First-principles data

PET-OMat-S (machine-learned potential) run on AlSb (F-43m), +1.6% biaxial strain in the (110) plane finished: V/N = 31 Å³/atom [expt.: unstrained AlSb (F-43m): volume = 28.86 Å³/atom (diffraction)]
rev-vdW-DF2 run on rhombohedral tungsten(IV) sulfide, biaxially strained by +2.4% in the (0001) plane finished: a-axis length = 3.250 Å, c = 18.28 Å, density ρ = 7.386 g/cm^3, mean NN distance = 2.434 Å, shortest W–neighbor distance in the first coordination shell = 2.433 Å, longest W–X distance (X = first-shell neighbor) = 2.434 Å [expt.: unstrained WS2 (3R, R3m): a = 3.158, c = 18.49 Å, density = 7.73 g/cm³]
r2SCAN meta-GGA run on Sr3Al (P4/mmm, tetragonal) finished: density ρ = 2.786 g/cm^3, mean NN distance = 3.587 Å, a-axis length = 4.043 Å, c = 10.56 Å, average nearest-neighbor distance at the 8-coordinate Al site = 3.435 Å
DFT (PBEsol) run on Pb2BiNbO6 (C2/m, monoclinic) finished: lowest zone-center optical phonon frequency (negative if imaginary) = -68.92 cm^-1, ⟨ε_∞⟩ = 7.771, zero-frequency electronic refractive index (directional average) = 2.788
DFT (PBEsol) run on Ti2ZnGa3 (R-3m) finished: mean density of states in a window of roughly ±0.2 eV centred on E_F = 0.610 states/eV per atom, polycrystalline shear modulus in the Voigt-Reuss-Hill approximation = 89.14 GPa, VRH Young's modulus = 216.2 GPa, elastic tensor component C11 = 239.4 GPa, elastic tensor component C12 = 66.44 GPa, elastic tensor component C13 = 64.94 GPa
PET-OMat-S (machine-learned potential) run on rock-salt BaTe (Fm-3m) finished: V/N = 45 Å³/atom [expt.: volume = 42.62 Å³/atom (diffraction)]
HSE06 hybrid DFT run on ordered LiTlS0.5Te0.5Se (P1, triclinic) finished: V/N = 28 Å³/atom
HISS+SOC run on tungsten monohydride (WH) (P63/mmc, hexagonal), biaxially strained by -3% in the (0001) plane finished: lowest zone-center optical phonon frequency (negative if imaginary) = 156.8 cm^-1
DFT (PBEsol) run on Nb2Co3Cu (R-3m, rhombohedral) finished: V/N = 12 Å³/atom
r2SCAN meta-GGA run on Na6B2AsP3 (R3) (remark: without LO-TO splitting) finished: maximum zone-center phonon frequency (no LO-TO splitting) = 1104 cm^-1
HSE06+D3(BJ) run on HfPt2S5Se (P3m1, trigonal) finished: calculated lowest direct bandgap = 1.708 eV, hole effective mass m_h* harmonically averaged over directions = 0.691 m0
rigid-ion Morse (force field) run on Ba4Ge3O10 (I4/mmm, tetragonal) (remark: without LO-TO splitting) finished: maximum zone-center phonon frequency (no LO-TO splitting) = 718 cm^-1